zinc blende InP (space group No. 216) (-2% biaxial strain in the (001) plane) was studied in PBE+D4, where its conduction-band effective mass equals 0.06 mₑ. As measured, unstrained InP (zincblende, F-43m) has an electron mass of 0.08 m_e (298 K).
Within PBEsol, InAlO3 (space group R3c) is found to have a static dielectric constant of 13.4.
Within PBEsol, PbSc2HfO6 (space group No. 123) is found to have a conduction-band effective mass of 0.37 mₑ.
HfTi3N4 (space group No. 123) (+1% biaxial strain in the (001) plane) was studied in GFN1-xTB (tight binding), where its average volume per atom equals 9.6 Å3/atom.
Within r2SCAN, K2HF (space group No. 123) (+2% biaxial strain in the (110) plane) is found to have a lowest q = 0 optical phonon frequency ν_opt (minus sign if imaginary) of 88.87 cm⁻¹, an orientationally averaged electronic relative permittivity εr,∞ of 2.223 and a long-wavelength refractive index n∞ averaged over polarisation directions of 1.491.
Within PBEsol, Ni3Bi2S2 (space group C2/m) (remark: doubtful: it includes the strain energy of another functional's geometry) is found to have a formation energy per atom of -0.35 eV/atom.
Within PBE, MgZnIn4O8 (space group F-43m) (-3% biaxial strain in the (001) plane, other dimensions held) is found to have a conduction-band effective mass of 0.22 mₑ.
Within SevenNet-0+D3(BJ) (machine-learned potential), In2PAs (space group No. 31) (+1% uniaxial strain along [100], other dimensions held) is found to have a strain energy of 0.748 meV/atom and a uniaxial tensile stress (negative in compression) of 0.909 GPa.
ZrTiS3Se (space group P3m1) (+1% uniaxial strain along [11-20]) was studied in r2SCAN+D3(BJ), where its calculated min. direct gap equals 0.210 eV.
Within SevenNet-l3i5 (machine-learned potential), Th5Sn3 (space group No. 193) (remark: without LO-TO splitting) is found to have a highest phonon wavenumber at q = 0 (without LO–TO splitting) of 132 cm⁻¹.
infinite-layer SrFeO2 (spins alternating (001) planes) was studied in PBE, where its lattice parameter a equals 3.920 Å, its c lattice constant equals 3.588 Å, its crystallographic density Dx equals 5.285 g/cm^3 and its mean nearest-neighbor separation equals 2.134 Å. Measurements on SrFeO2 (P4/mmm) find a = 3.991, c = 3.475 Å (diffraction).
Within PBEsol, BaLaCo2O6 (space group No. 123) (+1% biaxial strain in the (001) plane) (remark: doubtful) is found to have a maximum site-projected spin moment of 1.711 μ_B.
Within PBE+D3(BJ), BeF2 (space group No. 72) is found to have a calculated bandgap of 8.28 eV.
Within SevenNet-0 (machine-learned potential), YNbO4 (space group No. 4) (at 1.5 GPa) is found to have an average volume per atom of 12.4 Å3/atom. When YNbO4 (C2/c) at ambient pressure is measured, the volume is 12.22 Å³/atom (diffraction).
Within PBEsol, CaLa2S4 (space group I-42d) is found to have a lowest q = 0 optical phonon frequency ν_opt (minus sign if imaginary) of 91.76 cm⁻¹, an orientationally averaged electronic relative permittivity εr,∞ of 7.863, a long-wavelength refractive index n∞ averaged over polarisation directions of 2.804 and a birefringence n∥ − n⊥ relative to the optic axis of 0.013. As measured, CaLa2S4 (I-43d) has a refractive index of 2.6 (single crystal, long-wavelength electronic limit n_inf, extrapolated).
TaW2ReSe8 (space group No. 25) (-1.6% uniaxial strain along [001]) was studied in PBE, where its near-Fermi-level density of states (DOS, window half-width ≈ 0.4 eV) equals 0.368 states/eV per atom.
Within SevenNet-0+D3(BJ) (machine-learned potential), La2YTaO7 (space group No. 65) is found to have a compression modulus of 137 GPa.
Within PET-MAD-S 1.6 (machine-learned potential), NbSiC2 (space group P3m1) is found to have a formation energy per atom of 0.01 eV/atom.
Within HSE06@PBE, InGaS3 (space group No. 155) (+1.6% biaxial strain in the (0001) plane) is found to have a calculated bandgap of 1.16 eV. Experimentally, unstrained InGaS3 (P61) has a band gap of 2.73 eV (imaging spectroscopic ellipsometry).
Mg3ZnSe4 (space group No. 156) (on the lattice of Cd3ZnSe4) was studied in PBEsol, where its mean nearest-neighbor separation equals 2.566 Å and its mean distance between the magnesium site and the 4 closest atoms equals 2.608 Å.
Within LDA, LiInO2 (space group No. 129) (-1.5% biaxial strain in the (001) plane) is found to have an average volume per atom of 11.0 Å3/atom.
A sheet of VCrCl6 (+3% biaxial strain in its plane) was studied in PBE, where its E_vac − EF equals 5.90 eV.
alpha-NaS was studied in PBE, where its average volume per atom equals 22.9 Å3/atom. As measured, NaS (R-3m) has a volume of 26.23 Å³/atom (diffraction).
Within PBEsol, MgCdGa4O8 (space group No. 216) (+2% uniaxial strain along [110]) is found to have a calculated min. direct gap of 2.193 eV.
Within PBE, Fe2CoPt2Ir3 (space group No. 25) is found to have a near-Fermi-level density of states (DOS, window half-width ≈ 0.2 eV) of 0.974 states/eV per atom, a spin polarization around the Fermi energy of 14.35 % and a maximum site-projected spin moment of 3.012 μ_B.
tausonite (SrTiO3) (-3% biaxial strain in the (111) plane) was studied in PBE, where its hole conductivity effective mass (directional harmonic mean) equals 1.140 mₑ, its strain energy equals 26.09 meV/atom and its direction-averaged in-plane stress σip (positive for tension) equals -11.78 GPa.
Within optB88-vdW, HfRu2TiO8 (space group P4mm) (remark: doubtful: it includes the strain energy of another functional's geometry) is found to have a formation energy per atom of -2.27 eV/atom.
Within PBEsol, Bi2InGaO6 (space group No. 187) (remark: without LO-TO splitting) is found to have a highest phonon wavenumber at q = 0 (without LO–TO splitting) of 663 cm⁻¹.
TiSnS4 (space group No. 156) was studied in r2SCAN, where its calculated bandgap equals 0.62 eV.
HgZnSe2 (space group No. 166) (on the lattice of PbZnSe2) was studied in PBEsol (remark: without LO-TO splitting), where its highest phonon wavenumber at q = 0 (without LO–TO splitting) equals 118 cm⁻¹.
Within MACE-MPA-0+D3(BJ) (machine-learned potential), CuSbPBr (space group P3m1) is found to have a Hill shear modulus of 15.34 GPa, a polycrystalline Young's modulus (Hill) of 41.68 GPa, an elastic tensor component C11 of 73.98 GPa, an elastic tensor component C12 of 33.03 GPa, an elastic tensor component C13 of 31.48 GPa and an elastic tensor component C33 of 105.9 GPa.
Within PBEsol, SnSi3O8 (space group P1) is found to have a conduction-band effective mass of 0.86 mₑ.